Calculated properties

HSE06+D3 run on triclinic C20H17ClN2O4 [P1], external pressure of 2 GPa finished: volume = 9 Å3/atom; vs measured: C20H17ClN2O4 (P1) at ambient pressure: volume = 10.29 Å³/atom (296 K, diffraction)
SG4 run on V4Mo3 [R-3m] finished: volume = 14 Å3/atom
MACE-MPA-0 (machine-learned potential) run on tetragonal Tl2K3Br5 [I4/mmm] finished: volume = 38 Å3/atom
DFT (PBEsol) run on hexagonal GaNb4C2As [P-6m2], external pressure of 3 GPa finished: volume = 14 Å3/atom
HSE06+D3(BJ) run on trigonal NbSn2TiTe8 [P3m1] finished: volume = 27 Å3/atom
MACE-MPA-0 (machine-learned potential) run on Ta2Re4W [C2/m] finished: volume = 16 Å3/atom
DFT-LDA run on antiferrodistortive TiSrO3 finished: volume = 12 Å3/atom; vs measured: volume = 11.84 Å³/atom (diffraction)
r2SCAN meta-GGA run on tetragonal CaBa2NAs [P4/mmm] finished: volume = 29 Å3/atom
HSE06 hybrid DFT run on orthorhombic ordered Cs0.75Na0.25Te [Immm] finished: volume = 50 Å3/atom
r2SCAN meta-GGA run on monoclinic Ga4AuAgPt2 [Pm], under biaxial strain of +2% in the (010) plane finished: volume = 17 Å3/atom
MACE-MPA-0+D3(BJ) (machine-learned potential) run on trigonal ordered GaTe0.5S0.5 [P-3m1] finished: volume = 26 Å3/atom
rev-vdW-DF2 run on Zn4Se3 [R-3m] finished: volume = 20 Å3/atom